Computed values

crystal	symmetry	system	functional	remark	result	observed
Zn2Cd5S7	No. 160	As incorporated on the S sublattice (site 2 of 7), 14.3% As	SCAN	-	calculated gap between filled and empty levels 0.000 eV	-
ordered InTe0.5Se0.25S0.25	No. 156	P incorporated on the Te sublattice (site 1 of 2), under -1% of biaxial strain in the (0001) plane (on the ordered crystal's own axes), 1 in 8	PBE+D3(BJ)	-	calculated gap between filled and empty levels 0.000 eV	-
hexagonal diamond Si	No. 194	substitutional Ga, 25% Ga	TPSS	-	calculated gap between filled and empty levels 0.000 eV	-
SbBN2	No. 164	C incorporated on the N sublattice (next to 3 B), 1 in 16	HSE06@PBE	-	calculated gap between filled and empty levels 1.420 eV; net spin moment of the cell 1 μB; largest spin moment on one atom 0.178 μB	-
ZnCu2GeTe4	No. 82	neutral Ar at an interstitial site, under +0.8% of biaxial strain in the (001) plane, 40-atom cell	DFT-PBEsol	-	calculated gap between filled and empty levels 0.000 eV	-
FeSi-type RuGe	-	In incorporated on the Ge sublattice, 1 in 16	DFT (LDA)	-	calculated gap between filled and empty levels 0.000 eV	-
SnSSe	No. 156	neutral Se vacancy (site 2 of 2), 24-atom cell	PBE+D3(BJ)	-	calculated gap between filled and empty levels 0.000 eV	-
In2AlN2P	Cm	neutral Al vacancy (next to 1 N), 36-atom cell	DFT-PBEsol	doubtful: the moment doesn't fit the electron count, so bands are partly filled on this k-mesh	calculated gap between filled and empty levels 0.000 eV	-
SiGe	P-3m1	-	DFT (LDA)	-	calculated gap between filled and empty levels 0.000 eV; calculated widest gap near the Fermi level 0.212 eV	Si0.5Ge0.5 (alloy, amorphous): optical gap = 1.43 eV (film, hydrogenated a-Si,Ge:H, about 50 at.% Ge, magnetron sputtered, Tauc plot)
laitakarite (Bi4Se3)	-	-	DFT (r2SCAN)	-	calculated gap between filled and empty levels 0.095 eV	-
Ge7Si3	Imm2	neutral Si vacancy (next to 2 Ge and 2 Si), 30-atom cell	DFT-PBE	-	calculated gap between filled and empty levels 0.000 eV	-
SiGe2	P3m1	neutral Ge vacancy (site 2 of 8), 36-atom cell	DFT (LDA)	-	calculated gap between filled and empty levels 0.000 eV	-
ordered WS0.5Se1.5	No. 156	neutral antisite Se on the W sublattice (next to 3 S and 3 Se), 24-atom cell	r2SCAN0	-	calculated gap between filled and empty levels 1.191 eV	-
ordered Sn0.5Ge0.25Si0.25	No. 115	B incorporated on the Si sublattice, 1 in 8	DFT-PBE	-	calculated gap between filled and empty levels 0.000 eV	-
CrCuS2	No. 160	-	DFT-PBEsol	-	calculated gap between filled and empty levels 0.119 eV	-
Ge2SSe	Pmn21	neutral Ge-on-Se antisite, 32-atom cell	rev-vdW-DF2	-	calculated gap between filled and empty levels 0.131 eV; calculated widest gap near the Fermi level 0.206 eV	undoped Ge2SSe (alloy, Pnma): band gap = 1.28 eV (optical absorption)